Compound & Space group & System & Functional & Remark & Result & expt. \\
\hline
monoclinic CoI$_{3}$ & C2/m, no. 12 & -1.6% uniaxial strain along [010] & r2SCAN+rVV10 & doubtful & reciprocal of the direction-averaged inverse hole effective mass 0.806 m_e & - \\
trigonal Zr$_{2}$Sn$_{2}$S$_{7}$Se & P3m1, no. 156 & - & HSE06+D3 & - & computed bandgap 1.48 eV & - \\
tetragonal SrNa$_{2}$S$_{2}$ & I4/mmm, no. 139 & - & HSE06+BSE & - & real part of the complex refractive index at 589 nm with excitonic effects 2.483 & - \\
SrMn2Te3 & P-3m1 & - & r2SCAN+SOC & not the ground state & largest on-site spin moment 4.482 Bohr magnetons; largest orbital moment magnitude on any atom 0.013 Bohr magnetons & - \\
trigonal Cd$_{2}$Be$_{4}$Se$_{3}$Te$_{3}$ & P3m1, no. 156 & - & PET-OMat-S (machine-learned potential) & - & elastic stiffness constant C$_{44}$ 23.52 GPa; Poisson's ratio from the Hill-averaged bulk and shear moduli 0.282; aggregate compressional wave velocity V$_{P}$ 4.106 km s⁻¹; isotropic aggregate V$_{S}$ 2.263 km s⁻¹; Debye temperature from elastic constants 260.5 K & - \\
orthorhombic Si$_{7}$C & Pmm2, no. 25 & on the lattice of Ge7C & HSEsol & - & computed E$_{g}$^dir 0.419 eV & - \\
monoclinic Cd$_{2}$HgZnS$_{4}$ & Cm, no. 8 & - & Stillinger-Weber (force field) & - & bulk modulus 66 GPa & - \\
tetragonal ordered Cd$_{0.25}$Zn$_{0.75}$O & P$\bar{4}$m2, no. 115 & - & DFT-r2SCAN & - & computed E$_{g}$^dir 0.640 eV & Cd0.25Zn0.75O (alloy, P63mc): band gap 2.46 eV (film, near-band-edge luminescence) \\
tetragonal Mg$_{3}$IrAu$_{2}$ & P4/mmm, no. 123 & - & DFT-PBEsol & - & elastic stiffness constant C$_{33}$ 123.5 GPa; elastic stiffness constant C$_{44}$ 68.11 GPa; Poisson's ratio from the Hill-averaged bulk and shear moduli 0.317; aggregate compressional wave velocity V$_{P}$ 3.915 km s⁻¹; isotropic aggregate V$_{S}$ 2.027 km s⁻¹; Debye temperature from elastic constants 266.3 K & - \\
coesite (SiO$_{2}$) & - & -2% biaxial strain in the (100) plane & Vashishta (force field) & - & volume per atom 11.4 Å3/atom & unstrained SiO2 (C2/c): volume 11.45 Å³/atom (diffraction) \\
InGaP2 & P3m1 & -3% biaxial strain in the (0001) plane & DFT-PBEsol & - & reciprocal of the direction-averaged inverse hole effective mass 0.245 m_e; strain energy E$_{s}$ 21.71 meV per atom; direction-averaged in-plane stress σ$_{ip}$ (positive for tension) -5.250 GPa & - \\
monoclinic FePt$_{2}$Co$_{6}$ & C2/m, no. 12 & - & DFT-r2SCAN & - & density ρ 12.18 g/cm3; average nearest-neighbor distance 2.457 Å; a-axis lattice constant 8.210 Å; unit-cell parameter b 3.615 Å; length of lattice vector c 7.771 Å; angle between the a and c axes of the conventional cell 109.0 degrees & - \\
L12 PdCu$_{3}$ & Pm$\bar{3}$m, no. 221 & -1% uniaxial strain along [001] & DFT-r2SCAN & - & density ρ 9.938 g/cm3; average nearest-neighbor distance 2.593 Å; shortest Pd nearest-neighbour distance 2.593 Å; longest Pd–X distance (X = first-shell neighbor) 2.611 Å; average Poisson strain 0.421 % & - \\
trigonal BeCd$_{5}$Te$_{6}$ & P3m1, no. 156 & +2.4% biaxial strain in the (11-20) plane & DFT-r2SCAN & - & volume per atom 34.0 Å3/atom & - \\
orthorhombic Hf$_{2}$TiCrN$_{4}$ & Imma, no. 74 & Imma order with 62% unlike pairs & DFT-r2SCAN & - & net magnetic moment μ 0.27 μB per atom & - \\
monoclinic Fe$_{2}$P$_{2}$O$_{7}$ & C2/m, no. 12 & +0.5% uniaxial strain along [010] & DFT-PBEsol & doubtful: the gap is so narrow that the bands may be inverted & reciprocal of the direction-averaged inverse hole effective mass 5.200 m_e & - \\